First-principles data

[HSE] Y2LuAlO6 (No. 148), Y-site Sc (Sc_Y), 1/8 substitution: computed widest DOS gap near the Fermi level EF = 5.895 eV, computed HOMO-LUMO energy gap ΔEHL = 5.895 eV
[GGA-PBEsol] dibismuth tetroxide (No. 2), Bi-site Sc (Sc_Bi) (6-fold site), 1/12 substitution: computed widest DOS gap near the Fermi level EF = 0.850 eV, computed HOMO-LUMO energy gap ΔEHL = 0.000 eV [experiment: undoped BiO2 (C2/c): optical gap = 2.0 eV (at an unstated temperature)]